First-principles data

Ga3AlO6 (gallium aluminum oxide) (R-3) | r²SCAN+rVV10 | E_f: -2.40 eV/atom
C6H5N3 (Pna2_1) | DFT-r2SCAN | average volume per atom: 10.7 A^3/atom
rhombohedral BiFeO3 (R3c) | DFT-r2SCAN | average volume per atom: 12.4 A^3/atom [experiment: volume = 12.47 Å³/atom (295 K, diffraction)]
U2NiC2 (uranium nickel carbide) (I4/mmm), (110) surface plane | the study of a molecule's splitting in DFT (r²SCAN, on a path from the gas that only a learned potential relaxed) (remark: on (110)) | dissociative adsorption barrier of gas-phase H2 (r2SCAN): 0 eV
intermetallic LaThCo4 (R3m) | DFT-r2SCAN | average volume per atom: 16.4 A^3/atom
intermetallic Ho4Pd10Ga21 (C2/m) | DFT-r2SCAN (remark: 4f moments left out) | magnetic moment per atom: 0.00 Bohr magnetons per atom
Cu2ZnGeTeS3 (Cm), Ni on Cu's site | the study of a defect (r²SCAN, along one configuration coordinate) | defect electron-phonon coupling strength (Huang-Rhys S): 5.7 | acceptor emission bandwidth at RT: 0.21 eV
Tl2Mg(CO3)2 (R-3m) | r²SCAN+rVV10 | bulk modulus K: 48 GPa